Task: estimate the HSEsol result for Mn₄Cr₃ [No. 139].
Answer: calculated bandgap energy 0.00 eV

Task: estimate the HSE06 hybrid DFT result for the AuSrP (100) surface [No. 36] (12.0 Å slab).
Answer: calculated direct band gap 1.064 eV

Task: estimate the HSE06 hybrid DFT result for the Al₂GaInO₆ (100) surface [No. 15] (8.0 Å slab).
Answer: E_surf 0.34 J/m^2

Task: estimate the optB88-vdW result for ordered In₀.₇₅Ga₀.₂₅Se [No. 221].
Answer: bulk modulus B 52 GPa

Q: What does r2SCAN meta-GGA give for Hg_In (9-fold site) in In₅PtY₃ [No. 157] (substituted fraction x = 1/15)?
A: The ΔE_sub is -0.04 eV.

Q: What does BEEF-vdW give for V_Si⁰ (site 2 of 3) in Pt₃CoCa₂Si₄ [No. 115] (supercell of 30 atoms)?
A: The average DOS within approximately ±0.4 eV of the Fermi level is 0.517 states/eV per atom, the spin polarization near the Fermi level is 3.88 % and the maximum spin magnetic moment on a single atom is 0.708 μB.

Task: estimate the r2SCAN meta-GGA result for a neutral Sr vacancy in BaSrSiO4 [P21/m] (28-atom cell).
Answer: mean radial displacement of the defect's first coordination shell (positive outward) 0.167 Å and largest host-atom relaxation distance 0.517 Å

Task: estimate the DFT (PBEsol) result for the CoFe₂ (112̄0) surface [No. 187] (4.9 Å slab) (remark: doubtful).
Answer: magnetic moment 1.85 μB per atom

Q: What does HSE06 hybrid DFT give for Ni substituting for Pd (12-fold site) in YPd5Si [P4/mmm] (1 in 20)?
A: The average DOS within approximately ±0.4 eV of the Fermi level is 0.135 states/eV per atom.

Task: estimate the r2SCAN meta-GGA result for the ordered Hf₀.₅Ti₀.₅S₂ (100) surface [No. 4] (5.8 Å slab).
Answer: E_surf 0.32 J/m^2

Q: What does DD-RSH-CAM give for Al₂Fe₃Si₃ [No. 2]?
A: The calculated largest spacing between adjacent energy levels near the Fermi level is 0.844 eV and the calculated energy separation between the highest filled and lowest empty states is 0.844 eV.
In experiments on it, the band gap is 0.18 eV (polycrystal, Arrhenius plot of resistivity).

Q: What does r2SCAN meta-GGA give for Ni₂V₄P₃ [No. 38]?
A: The elastic-constant Debye temperature T_D is 592.6 K.

Task: estimate the DFT (PBEsol) result for the Ni₂B (001) surface [No. 62] (6.2 Å slab).
Answer: average DOS within approximately ±0.2 eV of the Fermi level 0.583 states/eV per atom

Q: What does r2SCAN meta-GGA give for W₂Ta [No. 194]?
A: The bulk modulus B is 267 GPa.

Q: What does r2SCAN meta-GGA give for Ag_Ti (3-fold site) in epsilon-TiO (substituted fraction x = 1/18)?
A: The average DOS within approximately ±0.4 eV of the Fermi level is 0.264 states/eV per atom.

Q: What does r2SCAN meta-GGA give for GaNiGd [No. 189] (remark: doubtful: it includes the strain energy of another functional's geometry)?
A: The E_form is -0.59 eV atom⁻¹.

Q: What does r2SCAN meta-GGA give for V_Te⁰ (site 1 of 2) in Hg₂Cd₂SeTe₃ [No. 25] (32-atom supercell, elemental reference states)?
A: The defect formation enthalpy ΔH_f is 1.83 eV.

Task: estimate the HSE06 hybrid DFT result for SnPb₂CaTe₂S₂ [No. 10] (remark: doubtful: the cell's symmetry or starting geometry may have kept it from a lower structure).
Answer: E_form -0.75 eV atom⁻¹

Task: estimate the HSE06 hybrid DFT result for InAsO₄ [No. 141].
Answer: calculated bandgap energy 3.84 eV

Task: estimate the vdW-DF2 result for the Ni₂HfSi₂ (100) surface [No. 129] (7.4 Å slab).
Answer: average DOS within approximately ±0.2 eV of the Fermi level 0.618 states/eV per atom

Q: What does r2SCAN+SOC give for Ga_Al in Al₂Ru₃B₂ [No. 65] (substituted fraction x = 1/10)?
A: The average DOS within approximately ±0.4 eV of the Fermi level is 0.391 states/eV per atom.

Task: estimate the r2SCAN meta-GGA result for a neutral Sn vacancy in CaCu3Sn4O12 [Im-3] (40-atom cell).
Answer: net spin magnetic moment per cell 2 μB and maximum spin magnetic moment on a single atom 0.244 μB

Q: What does r2SCAN-L give for N substituting for S (site 5 of 5) in Zr4S5SeTe2 [Pm] (1 in 15)?
A: The average DOS within approximately ±0.4 eV of the Fermi level is 0.149 states/eV per atom.

Task: estimate the r2SCANh result for V_Sc⁰ in Sc₂SrO₄ [No. 227] (supercell of 56 atoms).
Answer: calculated largest spacing between adjacent energy levels near the Fermi level 4.702 eV and maximum spin magnetic moment on a single atom 0.234 μB

Task: estimate the r2SCAN+rVV10 result for the Ni₄PtFe₂ (010) surface [No. 8] (3.9 Å slab).
Answer: magnetic moment 1.43 μB per atom

Q: What does PET-OMat-S (machine-learned potential) give for the CoIrTa (101̄0) surface [No. 194] (14.6 Å slab)?
A: The E_surf is 2.40 J/m^2.

Q: What does vdW-DF-cx give for Pd_Hf in cubic Hf₃N₄ (4.17% Pd substitution) (remark: doubtful: the moment doesn't fit the electron count, so bands are partly filled on this k-mesh)?
A: The net spin magnetic moment per cell is 0.694 μB and the maximum spin magnetic moment on a single atom is 0.240 μB.

Task: estimate the HSE12s result for Zn substituting for Pd (next to 12 Pd) in CoPd3 [P4/mmm] (1 in 24) (remark: doubtful).
Answer: net spin magnetic moment per cell 24.62 μB

Q: What does vdW-DF-cx give for a (001) film of Sn₂PdLa₈ (around 13 Å in thickness, indices relative to the ordered structure's axes, outermost La exchanged for Lu)?
A: The work function Φ is 2.69 eV.

Task: estimate the PET-OMAD-S (machine-learned potential) result for Al_Zn (site 2 of 2) in Zn₃Hg₃Cd₂Te₈ [No. 81] (substituted fraction x = 1/6).
Answer: ΔE_sub 0.05 eV

Q: What does DFT (PBEsol) give for Al_Ge (4-fold site) in a sheet of Ge₂Te₃ (6.25% Al substitution)?
A: The work function Φ is 4.95 eV.

Q: What does r2SCAN meta-GGA give for the IrBa₂O₄ (100) surface [No. 139] (4.0 Å slab)?
A: The calculated bandgap energy is 0.00 eV.
In the lab, IrBa2O4 (I4/mmm) shows a band gap of 0.11 eV (film, 295 K, optical absorption edge).